Computed values

r²SCAN+U run on CaMnSi2O6 (space group C2/c) finished: bulk modulus B = 107 GPa [measured: bulk modulus 97.3 GPa (single crystal, high-pressure single-crystal X-ray diffraction)]
r²SCAN shifted to the HSE06 gap run on K2Zn5As4 (space group Cmcm) finished: n (E ∥ a, λ = 589 nm) = 4.29, index of refraction along b at a wavelength of 589 nm = 4.27, refractive index along the c axis at 589 nm = 4.08
r2SCAN run on Y₃W₂N₆ (space group I4/mmm) finished: volume-normalised absorption cross-section of a small spherical particle in water over 400–700 nm = 9.9 μm²/μm³, volume-normalised absorption cross-section of a small spherical particle in water over 700–1350 nm = 17 μm²/μm³
r2SCAN run on PuRh₃ (space group Pm3̄m) finished: Vzz at the Rh nucleus = -7.71 ×10²¹ V/m², asymmetry parameter of the electric field gradient at Rh = 0.01
r²SCAN+rVV10 shifted to the HSE06 gap run on bismuthinite (bismuth sulfide) finished: n (E ∥ a, λ = 589 nm) = 3.84, index of refraction along b at a wavelength of 589 nm = 4.21, refractive index along the c axis at 589 nm = 4.38
r2SCAN run on defect chalcopyrite mercury thiogallate (space group I4̄) finished: occupied S 3p band centre relative to the VBM = -2.13 eV
r2SCAN run on Hf2Ni7 (space group C2/m) finished: density of states at the Fermi energy = 0.79 per eV per atom
r²SCAN+U+rVV10 run on Sr₂PbMnCl₈ (space group P2/m) finished: electron DOS mass mde = 1.8 m_e, effective conduction band density of states (300 K) = 6.2e+19 cm⁻³, energy offset of the next same-spin conduction band = 0.23 eV, effective mass of a hole (m*h) = 11 m_e, hole DOS effective mass = 8.8 m_e, valence band effective density of states Nv at 300 K = 6.6e+20 cm⁻³
r²SCAN+rVV10 run on C₂₉H₂₈O₄ (space group I4̄) finished: effective mass of electrons = 7.50 m_e
r2SCAN run on Ag₂AuSn (space group I4̄m2) finished: average Bader charge of Ag = 0.04 e, average Bader charge of Au = -0.58 e, average Bader charge of Sn = 0.49 e
r2SCAN run on BaZnSn₃ (space group I4mm) finished: density of states at the Fermi energy = 0.35 per eV per atom
r2SCAN run on InGa₈ (space group I4/mmm) finished: Vzz at the In nucleus = 2.47 ×10²¹ V/m², asymmetry parameter of the electric field gradient at In = 0.00, absolute value of the nuclear quadrupole coupling constant of indium = 46.1 MHz, maximum indium nuclear quadrupole resonance (NQR) frequency = 7.69 MHz
r²SCAN+rVV10 run on EuLuAuTe₃ (space group P2₁/m) finished: atomic volume = 29.0 Å³/atom
HSE06 run on Na3NiRh3S8 (space group R-3m) finished: calculated smallest direct gap = 1.34 eV, bandgap calculated with spin–orbit coupling (SOC) = 1.33 eV
r2SCAN run on Cs₃U₂O₆(PO₄) (space group C2/c) finished: Vzz at the P nucleus = 0.71 ×10²¹ V/m², asymmetry parameter of the electric field gradient at P = 0.11
r2SCAN run on ThAg₂P₂ (space group P3̄m1) finished: Vzz at the P nucleus = 1.36 ×10²¹ V/m², asymmetry parameter of the electric field gradient at P = 0.00
HSE06 run on Ag₃SF (space group R3) finished: calculated energy gap = 1.49 eV
r²SCAN+rVV10 run on IrHCl6 (space group C2/m) finished: cohesive energy including spin-orbit coupling = 2.68 eV per atom
r2SCAN run on Ti₆InSi (space group P6̄m2) finished: PDOS(EF) of titanium 3d orbitals per eV per atom of Ti = 0.72, PDOS(EF) of indium 5s orbitals per eV per atom of In = 0.006, PDOS(EF) of indium 5p orbitals per eV per atom of In = 0.29, PDOS(EF) of silicon 3p orbitals per eV per atom of Si = 0.19
r2SCAN run on YRu2Ge2 (space group I4/mmm) finished: volume-normalised absorption cross-section of a small spherical particle in water over 400–700 nm = 17 μm²/μm³, volume-normalised absorption cross-section of a small spherical particle in water over 700–1350 nm = 8.2 μm²/μm³
r2SCAN run on Ti₂Nb₅Rh (space group Pbam) finished: ε″ (interband, 0.5 eV) = 126, ε″ (interband, 0.75 eV) = 73, ε″ (interband, 1 eV) = 50, ε″ (interband, 1.25 eV) = 40, ε″ (interband, 1.5 eV) = 33, ε″ (interband, 2 eV) = 23
r2SCAN run on Hg₂P₃Br (space group Pbcn) finished: mean Bader atomic volume of mercury = 25.2 Å^3, mean Bader atomic volume of phosphorus = 20.1 Å^3, mean Bader atomic volume of bromine = 33.1 Å^3
r2SCAN run on EuNiAs2 (space group Cmcm) finished: Eu 5d orbital occupancy per atom = 1.8, Eu 4f orbital occupancy per atom = 6.8, centroid of the occupied Eu 4f PDOS (EF = 0) = -0.47 eV, Ni 3d orbital occupancy per atom = 8.8, centroid of the occupied Ni 3d PDOS (EF = 0) = -2.26 eV, As 4s orbital occupancy per atom = 1.6
r²SCAN+U run on Fe(BF4)F (space group C2/c) finished: hole effective mass along the b axis = 32 m_e, mh* along a = 44 m_e